[DFT (PBEsol)] Mo1 O5 V1 in I4mm, No. 107, at the lattice parameters of HfMoO5: density of states within about 0.2 eV of the Fermi level = 0.372 states/eV per atom
[WC] TaMoCo6 in P4/mmm: density of states within about 0.2 eV of the Fermi level = 0.985 states/eV per atom, largest spin moment on one atom = 0.000 μB
[DFT (PBE)] ordered Hg0.5Zn0.5Te in R3m, No. 160, (11-20) plane strained biaxially by +2.4%: lattice constant a = 4.599 Å, lattice constant c = 22.81 Å, density = 6.348 g/cm³, mean distance to the nearest neighbour = 2.759 Å, shortest distance from Hg to its first shell of neighbours = 2.863 Å, longest distance from Hg to its first shell of neighbours = 2.896 Å
[DFT (PBEsol)] Ge2 La1 Ni2 in I4/mmm, No. 139, [001] axis strained uniaxially by +1% (remark: without LO-TO splitting): highest zone-center phonon = 244 cm-1
[DFT-LDA] Ga1 Se1, two-dimensional structure: electron affinity = 3.87 eV
[DFT (PBEsol)] L12 TiPt3 in Pm-3m, +1.2% biaxial strain in the (001) plane (remark: without LO-TO splitting): highest zone-center phonon = 175 cm-1
[DFT (PBEsol)] GaAl6N7 in R3m, -1% biaxial strain in the (0001) plane: electron effective mass = 0.38 m_e
[DFT (PBE)] ordered Ga0.75Al0.25As in Amm2, No. 38: lattice constant a = 4.077 Å, lattice constant b = 8.147 Å, lattice constant c = 11.50 Å, density = 4.658 g/cm³, mean distance to the nearest neighbour = 2.490 Å, shortest distance from Al to its first shell of neighbours = 2.484 Å
[MACE-MPA-0 (machine-learned potential)] Nb5 P6 Ta1 in P-6, No. 174 (remark: without LO-TO splitting): highest zone-center phonon = 333 cm-1
[DFT-LDA] Lu1 O3 Y1 in P21/m, No. 11, at the lattice parameters of LaLuO3: theoretical smallest direct gap = 3.730 eV
[DFT (PBEsol)] half-Heusler LuNiSb in F-43m, No. 216: volume = 19.7 Å³/atom [experimental value: volume 20.04 Å³/atom (diffraction)]
[SCAN] Nb4Se3 in R-3m: density of states within about 0.2 eV of the Fermi level = 0.692 states/eV per atom
[SevenNet-l3i5 (machine-learned potential)] Pd1 Pt1 Si1 in P-62m, No. 189: bulk modulus = 187 GPa
[HSE06@PBE] ordered Sn0.2Si0.8 in C2, No. 5, at the lattice parameters of GeSi4: theoretical band gap = 0.94 eV
[MACE-MPA-0 (machine-learned potential)] Ru4GeSi in P-6m2: lowest optical phonon at the zone centre (negative if imaginary) = -93.27 cm⁻¹
[DFT (PBEsol)] Hf1 O8 Si3 in P3, No. 143: volume = 18.5 Å³/atom
[EAM (force field)] beta-Ta in P42/mnm, No. 136, +1% biaxial strain in (001), no Poisson relaxation: energy relative to the unstrained cell = 4.894 meV/atom, mean in-plane stress, positive in tension = 4.189 GPa
[WC] Al1 Co1 Cu1 Ir1 in F-43m, No. 216: magnetic moment = 0.27 μB/atom
[Stillinger-Weber (force field)] ordered CdS0.5Se0.5 in P63mc, No. 186: volume = 26.2 Å³/atom
[DFT (r2SCAN)] merenskyite (PdTe2), at 8 gigapascals: volume = 22.6 Å³/atom [experimental value: PdTe2 (P-3m1) at ambient pressure: volume 23.90 Å³/atom (113 K, diffraction)]
[hybrid DFT (HSE06)] N1 Sc1 in F-43m, No. 216, at the lattice parameters of InN: theoretical band gap = 3.55 eV [experimental value: unstrained N1 Sc1 (Fm-3m): band gap 0.9 eV]
[DFT (PBE)] ordered Ge0.25Si0.75O2 in C2, No. 5, (001) plane strained biaxially by +0.5%: longest distance from Ge to its first shell of neighbours = 1.756 Å, strain normal to the (001) plane = -0.017 %
[revPBE+D3(BJ)] 1T-SnSe2, [1-100] axis strained uniaxially by +3%: energy relative to the unstrained cell = 6.099 meV/atom, uniaxial stress, positive in tension = 2.598 GPa
[DFT (PBE)] rock salt RbBr in Fm-3m, No. 225, (001) plane strained biaxially by +2%: theoretical smallest direct gap = 4.104 eV [experimental value: unstrained RbBr (rock salt, Fm-3m): band gap 7.2 eV (mostly low-temperature values)]
[DFT (PBEsol)] zinc-blende BP in F-43m, +0.75% biaxial strain in the (001) plane: lowest optical phonon at the zone centre (negative if imaginary) = 817.0 cm⁻¹
[PBE+D3(BJ)] ordered NbSe1.5Te0.5 in P3m1, No. 156: volume = 22.3 Å³/atom
[DFT (PBEsol)] Hf4 N5 Nb1 in I4/mmm, No. 139: density = 13.04 g/cm³, mean distance to the nearest neighbour = 2.213 Å, lattice constant a = 3.157 Å, lattice constant c = 22.41 Å, mean distance from the Nb site to its 6 nearest neighbours = 2.241 Å
[HSE06@PBE] pyrite-type MgTe2, (111) plane strained biaxially by -0.75%: theoretical band gap = 1.75 eV
[MACE-MPA-0+D3(BJ) (machine-learned potential)] wurtzite MgSe: volume = 26.1 Å³/atom
[HSE06@PBE] Ge3 S1 Se1 Te1 in Cm, No. 8, [001] axis strained uniaxially by +0.8%: theoretical smallest direct gap = 0.223 eV
[hybrid DFT (HSE06)] Br2 Mn1, two-dimensional structure (remark: not the ground state): theoretical band gap = 4.16 eV
[DFT (PBEsol)] S4 Sn1 Tl4 in P-43m, No. 215 (remark: doubtful): mean electronic relative permittivity = 10.68, long-wavelength refractive index (mean over directions) = 3.268